Compound	Space group	System	Theory	Remark	Result	measured
GaZnZr4	P4/mcc	neutral Zr-on-Zn antisite defect, 24 atoms/cell	HSE06	doubtful: the average over energy may be far from the value at the Fermi level itself, and can even change the other way	D(E) averaged from about 0.4 eV below to about 0.4 eV above EF 0.777 states/eV per atom	-
AuCu4	C2/m	neutral Au vacancy, 30-atom cell	r2SCAN+D3(BJ)	-	D(E) averaged from about 0.4 eV below to about 0.4 eV above EF 0.279 states/eV per atom	-
zinc-blende beryllium selenide	F-43m	Cr-for-Be substitution, 1/27 substitution	r²SCAN	-	a-axis length 5.194 Å; average nearest-neighbor distance at the 4-coordinate dopant site 2.440 Å; per-atom volume change ΔV/V0 1.513 %	-
GaPd4La	Cmmm	Pb-for-Ga substitution, 1/6 substitution	HSEsol	-	D(E) averaged from about 0.4 eV below to about 0.4 eV above EF 0.281 states/eV per atom	-
(11-20) ordered Cd0.6Hg0.4Se0.2Te0.8 surface	R3m	9.1 Å thick film	PBEsol	-	calculated energy band gap 1.04 eV	-
(10-11) AlGa2La4 surface	R-3m	13.3 Å thick film	SOGGA	doubtful: it includes the strain energy of another functional's geometry	surface energy σ 1.01 J/m2	-
ordered In0.75Ga0.25Se0.875S0.125	P3m1	neutral S-on-Ga antisite defect (next to 1 In and 3 S), 48-atom simulation cell, with respect to the elemental phases	rVV10	-	defect formation enthalpy ΔHf 1.44 eV	-
V2ZrTe6	C2/m	-	r2SCAN+D3(BJ)	-	mean interlayer distance 6.518 Å	-
(10-10) CoW surface	R-3m	6.2 Å thick film	r2SCAN+rVV10	-	vacuum work function 4.75 eV	-
hexagonal yttrium disilicide	-	Li-for-Si substitution, 1/16 substitution	HSE06	-	D(E) averaged from about 0.4 eV below to about 0.4 eV above EF 0.401 states/eV per atom	-
La6CSb2	-	(111) thin film, slab thickness of about 12 Å, indexed in the ordered cell, La atoms nearest the surface replaced with Gd	HSE06	-	calculated energy band gap 0.00 eV	-
KScS2	R-3m	(11-20) surface, 5.7 Å film	r²SCAN	-	surface energy σ 0.74 J/m2	-
SnZnSi2O7	C2/c	Al-for-Zn substitution, 1/4 substitution	r²SCAN	-	calculated maximum gap around the Fermi energy 2.171 eV; calculated gap between the highest occupied and lowest unoccupied levels 0.524 eV	-
GaCuAu2Sc4	R-3m	-	HSE06	doubtful: it includes the strain energy of another functional's geometry	formation energy per atom -0.67 eV/atom	-
(110) ZnHf3O surface	Cmcm	9.6 Å thick film	r2SCAN+D3(BJ)-ATM	-	surface energy σ 2.28 J/m2	-
ZnPtRhTi	I-4m2	-	r2SCAN+rVV10	-	D(E) averaged from about 0.4 eV below to about 0.4 eV above EF 0.339 states/eV per atom	-
(110) ordered TaW0.2Mo0.8 surface	P4/mmm	9.0 Å thick film	r2SCAN+D3(BJ)	-	vacuum work function 4.72 eV	-
Na2KAsS4	I-42m	neutral vacancy on the As sublattice, 32 atoms/cell	r2SCAN+D3(BJ)-ATM	-	total magnetization of the cell 1 μ_B; largest atomic spin magnetic moment 0.144 μ_B	-
Li2CsH6N3	Cmcm	-	r²SCAN	-	a-axis length 8.687 Å; length of lattice vector b 11.11 Å; cell parameter along the c axis 5.368 Å	a = 8.726, b = 11.151, c = 5.445 Å (diffraction, on the paper's own axes)
SnTaNbO6	Cm	neutral O vacancy (site 4 of 6), 27-atom cell	PBEsol+SOC	-	total magnetization of the cell 1.994 μ_B; largest atomic spin magnetic moment 1.176 μ_B; largest orbital moment magnitude on any atom 0.095 μ_B	-
Ga4PdNiCo4Ir2Mn4	I-42m	-	MACE-MPA-0 (machine-learned potential)	-	polycrystalline shear wave velocity 2.599 km/s; Debye temperature ΘD from the average sound velocity 369.3 K	-
(010) BiCaO2Cl surface	P21/m	10.2 Å thick film	PBEsol	-	EA 2.37 eV	-
Mn23C6	Fm-3m	N-for-C substitution, 1/6 substitution	r²SCAN	doubtful	D(E) averaged from about 0.4 eV below to about 0.4 eV above EF 0.726 states/eV per atom; spin polarisation of the electronic states near the Fermi level -4.54 %; total magnetization of the cell 18.32 μ_B; largest atomic spin magnetic moment 3.577 μ_B	-
Al3Au2RhHf3	P-62m	-	PBEsol	-	C33 224.6 GPa; C44 101.2 GPa; Hill-averaged Poisson ratio 0.302; longitudinal wave speed cL in a polycrystal 4.668 km/s; polycrystalline shear wave velocity 2.487 km/s; Debye temperature ΘD from the average sound velocity 319.4 K	-